{"compound": "rhombohedral AgAlC2O6", "space_group": "R-3", "method": "MACE-MPA-0 (machine-learned potential)", "incompressibility [GPa]": 85}
{"compound": "trigonal Sn3GeSi2", "space_group": "P3m1", "method": "PBE", "incompressibility [GPa]": 52}
{"compound": "InGa3Se2S2", "space_group": "P3m1", "method": "MACE-MPA-0+D3(BJ) (machine-learned potential)", "incompressibility [GPa]": 36}
{"compound": "orthorhombic gold sesquioxide (Au2O3)", "space_group": "Fdd2", "method": "PET-OMAD-S (machine-learned potential)", "incompressibility [GPa]": 95}
{"compound": "orthorhombic scandium orthotantalate (ScTaO4)", "space_group": "Cmmm", "method": "SevenNet-l3i5 (machine-learned potential)", "incompressibility [GPa]": 194}
{"compound": "Na3SI", "space_group": "Pm-3m", "method": "PET-MAD-S 1.6 (machine-learned potential)", "incompressibility [GPa]": 19}
{"compound": "orthorhombic PtCoGeSi", "space_group": "Pmc2_1", "method": "MACE-MPA-0 (machine-learned potential)", "incompressibility [GPa]": 175}
{"compound": "orthorhombic GeS", "space_group": "Pnma", "method": "r2SCAN+rVV10", "incompressibility [GPa]": 30, "observed": "bulk modulus = 40.7 GPa (alpha-SnS type)"}
{"compound": "rock-salt tin monophosphide", "method": "LDA", "incompressibility [GPa]": 83}
{"compound": "WC-type tantalum(III) nitride", "method": "PET-MAD-S 1.6 (machine-learned potential)", "incompressibility [GPa]": 261, "observed": "bulk modulus = 369 GPa (powder, synchrotron XRD in a diamond anvil cell to 41 GPa)"}
{"compound": "cubic Cs2NaGaF6", "space_group": "Fm-3m", "method": "PBE+D3(BJ)", "incompressibility [GPa]": 39}
{"compound": "orthorhombic Pb3Si5", "space_group": "Amm2", "method": "LDA", "incompressibility [GPa]": 61}